Computed values

Crystal & Space group & Case & Theory & Remark & Average volume per atom [Å³ per atom] & experiment \\
\hline
fluorite-type BaBr2 & Fm-3m & - & DFT-PBE & - & 39.2 & BaBr2 (Pnma): volume 33.90 Å³/atom (diffraction) \\
ordered Ga0.5Al0.5Bi & P3m1 & - & PBEsol+D3(BJ) & - & 30.7 & - \\
TiSbSe2Te2 & Pm & - & MACE-MPA-0 (machine-learned potential) & - & 30.8 & - \\
C$_{5}$Mo$_{6}$ & C2/m, #12 & uniaxial strain ε = +2% along [100] & DFT-PBEsol & - & 11.1 & - \\
Ge$_{3}$HfNi$_{6}$Si$_{3}$ & P-6m2, #187 & -0.75% (0001) biaxial strain & PET-MAD-S 1.6 (machine-learned potential) & - & 12.4 & - \\
MoO$_{6}$W & P4/mmm, #123 & - & DFT-PBE & - & 14.1 & - \\
orthorhombic GeS & Pnma, #62 & - & DFT (LDA) & doubtful: it relaxed to a cell whose proportions differ from the given one's by over 8% & 19.0 & volume 20.48 Å³/atom (diffraction) \\
Co$_{4}$Fe$_{3}$Pt & Cmmm, #65 & uniaxial strain ε = +2.4% along [001] & DFT-PBEsol & - & 11.7 & - \\
BeHg$_{4}$Te$_{5}$ & Imm2, #44 & - & vdW-DF-cx & - & 31.5 & - \\
Mn$_{3}$NNi & P-4m2, #115 & -2.4% (001) biaxial strain & SevenNet-l3i5 (machine-learned potential) & doubtful & 11.2 & unstrained Mn3NNi (Pm-3m): volume 11.74 Å³/atom (diffraction) \\
pyrite-type PdSe$_{2}$ & - & +1.6% (111) biaxial strain & rVV10 & - & 21.6 & unstrained PdSe2 (Pbca): volume 21.20 Å³/atom (diffraction) \\
PtS$_{4}$W & P2/m, #10 & under 0.5 GPa & r2SCAN+rVV10 & - & 18.9 & - \\